NiMn₂SnO₆ (R3), biaxially strained by +3% in the (0001) plane, cell otherwise fixed by GGA-PBE (remark: doubtful) -> strain energy 22.32 meV per atom
Hf₂ZrS₅Se (P3m1), -0.75% equibiaxial strain in (0001) by MACE-MPA-0+D3(BJ) (machine-learned potential) -> volume per atom 21.9 Å³/atom
Sr₂RuNbO₆ (C2/m), +0.8% equibiaxial strain in (001) by GGA-PBEsol -> computed VBM–CBM gap 0.00 eV
SeBr (Aea2), -0.8% biaxial strain in the (010) plane by rev-vdW-DF2 -> volume per atom 28.2 Å³/atom [experiment: unstrained SeBr (Aea2): volume 31.48 Å³/atom (diffraction)]